DFT results

Calculations on CuMo8 (space group I4/mmm) (+1.5% [110] uniaxial strain, lateral dimensions fixed) with MS0 yield a D(E) averaged from about 0.2 eV below to about 0.2 eV above EF of 0.735 states/eV per atom, a total energy per atom referenced to zero strain of 3.463 meV atom⁻¹ and a longitudinal stress in uniaxial tension (+) or compression (−) of 5.245 GPa.

With PET-OMat-S (machine-learned potential), we obtain for Hf5TaVC3 (space group P3m1) a V/N of 16.2 A^3/atom.

Calculations on CaPtGa6 (space group P4/mmm) with OFR2 yield a D(E) averaged from about 0.2 eV below to about 0.2 eV above EF of 0.280 states/eV per atom.

With r²SCAN+D3(BJ), we obtain for V2ReS6 (space group Cm) (-0.75% [010] uniaxial strain) a V/N of 16.8 A^3/atom.

With vdW-DF2, we obtain for PtS2 (space group R-3m) (P = 8 GPa) a V/N of 20.7 A^3/atom. When PtS2 (P-3m1) at ambient pressure is measured, the volume is 18.26 Å³/atom (diffraction).

Calculations on RuPd2NiSi4 (space group Pm) with r²SCAN+rVV10 yield a D(E) averaged from about 0.2 eV below to about 0.2 eV above EF of 0.215 states/eV per atom.

Calculations on C11H13ClN2O (space group P-1) (+1.5% uniaxial strain along [100], other dimensions held) with r²SCAN+D4 (remark: doubtful) yield an effective mass of electrons of 4.94 m_0.

With DFT-PBEsol, we obtain for Co3Ni4 (space group I4/mmm) (+2.4% [001] uniaxial strain, lateral dimensions fixed) a mean distance to the closest neighbouring atom of 2.438 angstrom, a shortest Co–neighbor distance in the first coordination shell of 2.438 angstrom and a longest Co bond length in the first coordination shell of 2.474 angstrom.

Calculations on Li2Si3O7 (space group Pbcm) (+0.8% [100] uniaxial strain) with hybrid DFT (HSE06) yield a computed minimum direct energy gap of 7.228 eV, a total energy per atom referenced to zero strain of 0.215 meV atom⁻¹ and a longitudinal stress in uniaxial tension (+) or compression (−) of 0.714 GPa.

With DFT-PBEsol, we obtain for Mn7Fe (space group Fm-3m) a Poisson's ratio νH in the Hill approximation of 0.289, an aggregate compressional wave velocity VP of 7.627 km/s, a polycrystalline transverse sound velocity of 4.154 km/s and an elastic-constant Debye temperature TD of 634.3 K.

With PET-OMAD-S (machine-learned potential), we obtain for PtAg3 (space group P6_3/mmc) (relaxed from Cmcm) a heat of formation of 0.20 eV/atom.

With DFT-PBEsol, we obtain for Lu3Se2S (space group Immm) (at the lattice parameters of Sc3Se2S) a D(E) averaged from about 0.2 eV below to about 0.2 eV above EF of 0.385 states/eV per atom.

With SevenNet-0 (machine-learned potential), we obtain for Pt12FeNi2 (space group I4/m) a K0 of 220 GPa.

With SevenNet-l3i5 (machine-learned potential), we obtain for V2Ni2Au (space group P4/mbm) a G_Hill of 30.34 GPa, an E_Hill of 86.03 GPa, a C11 of 247.6 GPa, a C12 of 160.7 GPa, a C13 of 167.6 GPa and a C33 of 165.8 GPa.

Calculations on Nb5Ir7 (space group Pmm2) (at 4 GPa) with DFT (r2SCAN) yield an a-axis length of 2.813 angstrom, a cell parameter along the b axis of 13.65 angstrom, a lattice constant c of 4.811 angstrom, a crystallographic density Dx of 16.27 g/cm3, a mean distance to the closest neighbouring atom of 2.738 angstrom and a shortest Ir–neighbor distance in the first coordination shell of 2.709 angstrom.

Calculations on TlInBiH (space group P3m1) with r²SCAN+rVV10 yield a crystallographic density Dx of 8.436 g/cm3, a mean distance to the closest neighbouring atom of 2.333 angstrom, an a-axis length of 4.726 angstrom, a lattice constant c of 5.385 angstrom and a mean Tl-site bond distance (CN = 3) of 2.747 angstrom.

With SevenNet-l3i5 (machine-learned potential), we obtain for CsScS2 (space group P6_3/mmc) a K0 of 47 GPa.

Calculations on cinnabar-type HgSe (+2.4% shear deformation between [11-20] and [1-100]) with r²SCAN+rVV10 yield a threshold energy for strong absorption (10 per micrometer) of 2.219 eV, a 589 nm reflectivity of 37.99 %, a real refractive index (589 nm) of 4.198, an extinction coefficient k at 589 nm of 0.240, a real refractive index (193 nm) of 1.085 and an extinction coefficient k at 193 nm of 1.715. In experiments on unstrained HgSe (F-43m), the refractive index is 3.46 (at 589 nm).

Calculations on ZrNbC2 (space group P4/mmm) with DFT (LDA) yield a heat of formation of -0.81 eV/atom.

With hybrid DFT (HSE06), we obtain for Y3FeInS7 (space group P63) (on the lattice of La3FeInS7) a largest single-site spin moment (m_max) of 3.554 μ_B.

Calculations on C17H10FN3O2 (space group P-1) (P = 3 GPa) with PET-OMat-S+D3(BJ) (machine-learned potential) (remark: without LO-TO splitting) yield an ω_max(Γ) of 3260 cm⁻¹.

With hybrid DFT (HSE06), we obtain for SrLa2Ag3Au3 (space group P-62m) (remark: doubtful: it includes the strain energy of another functional's geometry) a heat of formation of -0.54 eV/atom.

Calculations on Ag5SbSe4 (space group C2/m) with PET-MAD-S 1.6 (machine-learned potential) yield a K0 of 57 GPa.

With HSE06@PBE, we obtain for ordered PbSe0.5Te0.5 (space group P4/nmm) a computed Eg of 0.69 eV. In the lab, PbSe0.5Te0.5 (alloy, Fm-3m) shows a band gap of 0.3 eV (300 K, optical gap).

Calculations on Ni6IrPt (space group P4/mmm) with DFT (r2SCAN) yield a crystallographic density Dx of 13.04 g/cm3, a mean distance to the closest neighbouring atom of 2.542 angstrom, an a-axis length of 3.615 angstrom, a lattice constant c of 7.207 angstrom and a mean Ni-site bond distance (CN = 12) of 2.554 angstrom.

With DFT-PBEsol, we obtain for Co8P8Te5Se3 (space group P1) a V/N of 15.6 A^3/atom.

Calculations on Co2Se3 (space group P2_1/m) (+0.5% [001] uniaxial strain) with DFT-PBEsol yield a V/N of 16.3 A^3/atom.

Calculations on PbMgSe2 (space group Pmmn) with vdW-DF3-opt2 yield an effective mass of electrons of 0.29 m_0.

With DFT-PBEsol, we obtain for BaCrPO6 (space group P312) a lowest ω_opt(Γ) (< 0 if imaginary) of 97.18 cm⁻¹.

With DFT (r2SCAN), we obtain for PbRu2S6 (space group P-31m) (P = 4 GPa) a V/N of 18.1 A^3/atom.

With hybrid DFT (HSE06), we obtain for CsRb2AsO4 (space group I-42m) a V/N of 22.4 A^3/atom.

With DFT (r2SCAN), we obtain for MnFe5Co6 (space group Cmmm) a magnetization M of 2.24 μB per atom.